{"compound": "MnLaSi", "space_group": "P4/nmm", "method": "WC", "remark": "doubtful: it includes the strain energy of another functional's geometry", "energy of formation [eV per atom]": -0.5}
{"compound": "magnesite (MgCO3)", "space_group": "R-3c", "system": "-3% uniaxial strain along [1-100]", "method": "r2SCAN meta-GGA", "lowest optical phonon at the zone centre (negative if imaginary) [cm⁻¹]": 219.6, "mean lattice thermal conductivity at 300 K [W/(m K)]": 18.89, "lattice thermal conductivity across the c axis at 300 K [W/(m K)]": 19.09, "lattice thermal conductivity along the c axis at 300 K [W/(m K)]": 18.50, "mean lattice thermal conductivity at 300 K with a single isotope of each element [W/(m K)]": 19.33, "experiment": "unstrained MgCO3 (magnesite, R-3c): thermal conductivity 5.83 W/(m K), thermal conductivity 5.83 W/(m K) (polycrystal, 298 K, average over crystal orientations)"}
{"compound": "CdBeSi2P4", "space_group": "I-4", "method": "PET-MAD-S 1.6 (machine-learned potential)", "remark": "without LO-TO splitting", "top optical phonon [cm⁻¹]": 527}
{"compound": "CdZnCuMgSe4", "space_group": "I-4", "method": "PET-OMAD-S (machine-learned potential)", "lowest optical phonon at the zone centre (negative if imaginary) [cm⁻¹]": 62.04}
{"compound": "Mg2PdAuAl", "space_group": "C2/c", "method": "LDA (VWN)", "density of states within about 0.4 eV of the Fermi level [states/eV per atom]": 0.352}
{"compound": "Mg3CaO4", "space_group": "Pmmm", "method": "HSE06 hybrid DFT", "computed smallest direct gap [eV]": 5.728}
{"compound": "WSi3C4", "space_group": "Amm2", "method": "r²SCAN+SOC", "energy of formation [eV per atom]": 0.1}
{"compound": "Cr3Si-type AlMo3", "method": "r2SCAN meta-GGA", "density [g/cm³]": 8.618, "mean distance to the nearest neighbour [Å]": 2.548, "lattice constant a [Å]": 4.950, "mean distance from Al to its 12 nearest neighbours [Å]": 2.767, "experiment": "density 8.619 g/cm³ (X-ray), a = 4.95 Å (A15)"}
{"compound": "full-Heusler SnPd2Hf", "system": "(001) in-plane biaxial strain of -0.8%", "method": "r2SCAN meta-GGA", "volume [Å³ per atom]": 18}
{"compound": "CaAuSb", "space_group": "P63mc", "system": "+2.4% uniaxial strain along [1-100], other dimensions held", "method": "DFT (PBEsol)", "density of states within about 0.2 eV of the Fermi level [states/eV per atom]": 0.068, "energy relative to the unstrained cell [meV/atom]": 5.285, "uniaxial stress, positive in tension [GPa]": 2.855}
{"compound": "FeAl", "space_group": "Imma", "system": "+1% biaxial strain in the (001) plane", "method": "r²SCAN+rVV10", "volume [Å³ per atom]": 13, "experiment": "unstrained FeAl (Pm-3m): volume 12.32 Å³/atom (diffraction)"}
{"compound": "V5Nb", "space_group": "C2/m", "method": "r2SCAN meta-GGA", "computed band gap [eV]": 0.0}
{"compound": "Al2Ag2SO3", "space_group": "Pc", "method": "DFT (PBEsol)", "bulk modulus [GPa]": 87}
{"compound": "Hf2N2S", "space_group": "P63/mmc", "method": "PET-MAD-S 1.6 (machine-learned potential)", "energy of formation [eV per atom]": -2.0}
{"compound": "CoTiGe", "space_group": "P63/mmc", "system": "keeping the MnCoGe lattice", "method": "HSE06 hybrid DFT", "net moment [μB per atom]": 0.5}
{"compound": "Sn5GeAs6", "space_group": "Cm", "method": "r²SCAN+rVV10", "energy of formation [eV per atom]": -0.1}
{"compound": "Al3P2As", "space_group": "Imm2", "method": "r2SCAN meta-GGA", "lattice constant a [Å]": 3.917, "lattice constant b [Å]": 11.75, "lattice constant c [Å]": 5.538, "density [g/cm³]": 2.838, "mean distance to the nearest neighbour [Å]": 2.382, "shortest distance from Al to its first shell of neighbours [Å]": 2.371}
{"compound": "InCd2LiTe4", "space_group": "I-42m", "method": "AM05", "computed band gap [eV]": 1.1}
{"compound": "NaICl6", "space_group": "R-3", "method": "r²SCAN0+SOC", "volume [Å³ per atom]": 28}
{"compound": "NbTaSrCaBa2O9", "space_group": "P3m1", "method": "r²SCAN+D3(BJ)", "mean electronic relative permittivity": 4.093, "long-wavelength refractive index (mean over directions)": 2.023, "birefringence (extraordinary less ordinary index)": -0.067}
{"compound": "CdNa2I4", "space_group": "Cmmm", "method": "PBEsol+D3(BJ)", "mean electron mass [electron masses]": 0.46}
{"compound": "Al5CuNi2", "space_group": "Pm", "method": "r2SCAN meta-GGA", "electron-phonon coupling constant λ": 0.362, "electrons' mean free path at 300 K [nm]": 9.567}
{"compound": "ordered Pd2Si0.5Ge0.5", "space_group": "Imma", "method": "DFT (PBEsol)", "remark": "without LO-TO splitting", "top optical phonon [cm⁻¹]": 408}
{"compound": "anti-CdI2-type Ti2O", "space_group": "P-3m1", "method": "DFT (PBEsol)", "volume [Å³ per atom]": 12}
{"compound": "Ag2Nb3", "space_group": "I4/mmm", "method": "HSE06 hybrid DFT", "bulk modulus [GPa]": 149}
{"compound": "MgHg3SSe2Te", "space_group": "Cm", "system": "+2.4% biaxial strain in the (100) plane", "method": "r2SCAN meta-GGA", "longest distance from Te to its first shell of neighbours [Å]": 2.838, "strain normal to the (100) plane [%]": -2.082}
{"compound": "Mn3Fe5", "space_group": "R32", "method": "DFT (PBEsol)", "remark": "doubtful: the cell isn't fully relaxed", "density of states within about 0.4 eV of the Fermi level [states/eV per atom]": 1.606, "spin polarisation near the Fermi level [%]": 5.22, "shear modulus (Hill average) [GPa]": 93.97, "Young's modulus (Hill average) [GPa]": 249.4, "highest zone-centre vibration of the computed cell [cm⁻¹]": 351.1, "largest spin moment on one atom [μB]": 1.496}
{"compound": "Na2LaBiSe4", "space_group": "P2/m", "method": "HSE06 hybrid DFT", "lowest optical phonon at the zone centre (negative if imaginary) [cm⁻¹]": 34.47}
{"compound": "RuIr3", "space_group": "I4/mmm", "method": "PET-OMAD-S (machine-learned potential)", "energy of formation [eV per atom]": 0.0}
{"compound": "LiCdBiF6", "space_group": "P3", "method": "SevenNet-0 (machine-learned potential)", "bulk modulus [GPa]": 64}
{"compound": "AuCs2Cl", "space_group": "Cmcm", "method": "HSE06 hybrid DFT", "longest distance from Cs to its first shell of neighbours [Å]": 3.668}
{"compound": "GeSi3", "space_group": "R3m", "system": "+1.6% biaxial strain in the (0001) plane", "method": "vdW-DF3-opt1", "volume [Å³ per atom]": 21}